First-principles data

Measurements on LaSeF (P63/mmc) find a band gap of 2.81 eV (powder, diffuse reflectance). We ran r2SCAN on LaSeF (space group #194) and found that its calculated Eg^dir is 2.151 eV.
When the (100) surface of CuGa2AsTe2 (space group I-4m2) (4.2 Å film) is calculated with r2SCAN, the mean nearest-neighbour (NN) spacing is 2.453 Å, the distance between the top and bottom atomic planes of the slab is 3.957 Å and the minimum nearest-neighbour distance is 2.353 Å.
We ran r2SCAN on Pb₃SSeTe(100) surface (space group #12) (6.5-Å-thick slab) and found that its valence band maximum below the vacuum level is 4.42 eV.
We ran r2SCAN+SOC on SnWS₃Se(110) surface (space group #44) (15.3-Å-thick slab) and found that its WF is 5.58 eV.
We ran r2SCAN on LiKS(100) surface (space group #129) (4.3-Å-thick slab) and found that its electron affinity χ is 0.81 eV.
When BiCuBaTe₃ (space group #11) is calculated with PBEsol (remark: without LO-TO splitting), the top zone-centre optical mode is 162 cm^-1.
When germanium at the arsenic position (Ge(As)) in a sheet of AsP (Ge doping level: 12.5%) is calculated with LDA, the net spin magnetisation per cell is 1 μB and the largest local magnetic moment (spin contribution) is 0.442 μB.
When Zn₂PtTi₅(100) surface (space group #139) (5.7-Å-thick slab) is calculated with HSE06, the calculated E_gap is 0.00 eV.
When Al₅Mn₂Sc (space group #139) is calculated with PET-OMat-S (machine-learned potential), the formation energy from the elements is -0.36 eV/atom.
When a neutral O vacancy (next to 1 Mn and 2 Pd) in MnPdO4 (space group C2/m) (36-atom cell) is calculated with AK13 (remark: not the ground state), the net spin magnetisation per cell is 18 μB and the largest local magnetic moment (spin contribution) is 3.153 μB.
When AlCu₂Ni(100) surface (space group #119) (5.4-Å-thick slab) is calculated with r2SCAN, the mean nearest-neighbour (NN) spacing is 2.466 Å, the distance between the top and bottom atomic planes of the slab is 3.638 Å and the minimum nearest-neighbour distance is 2.434 Å.
We ran PBEsol on chlorine at the sulfur position (Cl(S)) in Cu₂CaGeS₄ (space group #121) (1 out of 16) and found that its substitution energy E_sub is 0.48 eV.
When InGdO₃(001) surface (space group #62) (8.3-Å-thick slab) is calculated with PBEsol, the magnetic moment is 1.40 μB per atom.
When a neutral indium-on-bismuth antisite (In(Bi)) (site 1 of 2) in BiInNi₂ (space group #187) (36-atom host supercell) is calculated with r2SCAN, the electronic density of states near the Fermi level (within about 0.4 eV) is 0.617 states/eV per atom.
We ran HSE06 on YMg₄Ca₅(110) surface (space group #123) (10.9-Å-thick slab) and found that its calculated E_gap is 0.00 eV.
We ran r2SCAN on oxygen at the chlorine position (O(Cl)) (next to 1 Mn) in MnRb₂Cl₄ (space group #139) (1 out of 16) and found that its calculated largest spacing between adjacent energy levels near the Fermi level is 1.606 eV and its calculated energy gap between occupied and unoccupied states is 1.606 eV.
When ordered Mg₀.₇₅Zn₀.₂₅Te (space group #8) is calculated with r2SCAN (remark: doubtful: it includes the strain energy of another functional's geometry), the formation energy from the elements is -0.92 eV/atom.
We ran optB88-vdW on Lu₂MgGe₂(100) surface (space group #127) (10.6-Å-thick slab) and found that its WF is 3.10 eV.
We ran rVV10 on Cr2Se2ClI (space group Pmm2) and found that its formation energy from the elements is -0.71 eV/atom.
When TaCaN₂(10-10) surface (space group #166) (5.4-Å-thick slab) is calculated with PBEsol, the electronic density of states near the Fermi level (within about 0.2 eV) is 0.378 states/eV per atom.
When a neutral As vacancy (site 3 of 4) in Al4B3P3As4 (space group R3m) (56-atom cell) is calculated with PBEsol (remark: doubtful: the moment doesn't fit the electron count, so bands are partly filled on this k-mesh), the net spin magnetisation per cell is 0.812 μB and the largest local magnetic moment (spin contribution) is 0.132 μB.
Experiment gives SnCsCl3 (Pm-3m) an ionisation energy of 6.44 eV (film, UPS aligned with DFT DOS). We ran PBEsol on monoclinic SnCsCl₃(001) surface (space group #14) (23.0-Å-thick slab) and found that its valence band maximum below the vacuum level is 5.80 eV.
When MnCrV₃ (space group #63) is calculated with PET-OMat-S (machine-learned potential) (remark: without LO-TO splitting), the top zone-centre optical mode is 327 cm^-1.
When lead at the aluminum position (Pb(Al)) in Al₂YLa (space group #123) (1 out of 16) is calculated with r2SCAN, the substitution energy E_sub is -0.22 eV.